crystal & symmetry & system & experimental value & theory & result \\
\hline
Pd8BaP2 & C2/m & - & - & r²SCAN & a 11.94 Å; b lattice parameter 4.072 Å; c-axis length 9.631 Å \\
Sn2Al3CoSc3 & P31m & - & - & r²SCAN & a 6.959 Å; c-axis length 4.065 Å \\
BaGe3Se4 & Pm & - & - & PBEsol & a 4.383 Å; b lattice parameter 4.016 Å; c-axis length 11.45 Å \\
CuPtBa & P-6m2 & Pt-site Ni (NiPt), 1 in 8 & - & r²SCAN & a 4.339 Å; c-axis length 4.505 Å; doped-site bond distance d_avg, averaged over the 3 nearest neighbours 2.420 Å; ΔV/V (per-atom volumes) -0.746 % \\
Bi2In6Ni & P-62m & - & - & r²SCAN & a 7.963 Å; c-axis length 4.231 Å; ρ 8.331 g/cm³; ⟨d_NN⟩ 2.864 Å; shortest nearest-neighbor distance 2.775 Å \\
GaZr3O & Cmcm & - & - & r²SCAN & a 3.481 Å; b lattice parameter 11.18 Å; c-axis length 8.709 Å; ρ 7.042 g/cm³; ⟨d_NN⟩ 2.388 Å; mean nearest-neighbour (NN) distance of zirconium for a coordination number of 2 2.302 Å \\
MoTi3C3 & Cmcm & - & - & r²SCAN & a 8.648 Å; b lattice parameter 8.430 Å; c-axis length 4.322 Å \\
In2FeO4 & I41/amd & Fe-site Sb (SbFe), 1 in 4 & - & PBEsol & a 6.412 Å; c-axis length 9.059 Å; doped-site bond distance d_avg, averaged over the 4 nearest neighbours 2.186 Å; ΔV/V (per-atom volumes) 3.809 % \\
InPd3Nb12 & Pmmm & - & - & r²SCAN & a 5.192 Å; b lattice parameter 5.195 Å; c-axis length 10.46 Å \\
B27 iron monoboride & - & - & a = 5.493 Å (polycrystal, XRD, on the paper's own axes), density = 6.7 g/cm³ (orthorhombic) & PBEsol & a 5.349 Å; b lattice parameter 2.942 Å; c-axis length 3.969 Å; ρ 7.088 g/cm³; ⟨d_NN⟩ 1.958 Å; shortest nearest-neighbor distance 1.792 Å \\
ZrHf2C3 & P-3m1 & Zr-site Nb (NbZr), 25% Nb & - & r²SCAN & a 3.283 Å; c-axis length 16.09 Å; doped-site bond distance d_avg, averaged over the 6 nearest neighbours 2.277 Å; ΔV/V (per-atom volumes) -1.309 % \\
AlZnBa2 & R3m & Al-site Ga (GaAl), 1 in 7 & - & r²SCAN & a 4.547 Å; c-axis length 27.48 Å; doped-site bond distance d_avg, averaged over the 3 nearest neighbours 2.620 Å; ΔV/V (per-atom volumes) -0.392 % \\
manganese aluminum & Pm-3m & Mn-site Ir (IrMn), 1 in 16 & - & PBEsol & a 2.920 Å; doped-site bond distance d_avg, averaged over the 8 nearest neighbours 2.531 Å; ΔV/V (per-atom volumes) 0.659 % \\
ZnRhScMg & F-43m & - & - & r²SCAN & a 6.421 Å \\
Mg9AlPd4Cu2 & Cm & middle pair & - & r²SCAN & a 11.18 Å; b lattice parameter 8.771 Å; c-axis length 10.84 Å; shortest Al–Al distance 4.167 Å \\
MnCoCaGe2 & I-4m2 & - & - & r²SCAN & a 4.064 Å; c-axis length 10.49 Å \\
ordered AlAs0.75Sb0.25 & I-42m & As-site S (SAs) (site 1 of 2), 1 in 15 & - & r²SCAN & a 5.807 Å; c-axis length 11.50 Å; doped-site bond distance d_avg, averaged over the 4 nearest neighbours 2.475 Å; ΔV/V (per-atom volumes) -0.691 % \\
Ni4PtSc5 & P4/mmm & - & - & r²SCAN & a 3.191 Å; c-axis length 15.76 Å \\
Al5W & P6322 & Al-site Re (ReAl) (site 2 of 3), 2.5% Re & - & r²SCAN & a 4.854 Å; c-axis length 8.870 Å; doped-site bond distance d_avg, averaged over the 12 nearest neighbours 2.740 Å; ΔV/V (per-atom volumes) -0.133 % \\
MnHg3Se4 & P-43m & - & - & r²SCAN & a 6.107 Å \\
wolframite-type scandium orthotantalate & P2/c & - & - & r²SCAN & a 4.807 Å; b lattice parameter 5.690 Å; c-axis length 5.111 Å \\
β-lutetium disilicate & - & Si-site Ge (GeSi), 1 in 8 & - & HSE06 & a 6.776 Å; b lattice parameter 8.893 Å; c-axis length 4.761 Å; doped-site bond distance d_avg, averaged over the 4 nearest neighbours 1.734 Å; ΔV/V (per-atom volumes) 1.008 % \\
SnPbMgS3 & P3m1 & Sn-site Ag (AgSn) (site 1 of 2), 1 in 8 & - & r²SCAN & a 3.954 Å; c-axis length 20.03 Å; doped-site bond distance d_avg, averaged over the 6 nearest neighbours 2.856 Å; ΔV/V (per-atom volumes) -1.573 % \\
Pb2RbBr5 & Fmmm & - & - & r²SCAN & a 11.99 Å; b lattice parameter 11.99 Å; c-axis length 14.85 Å \\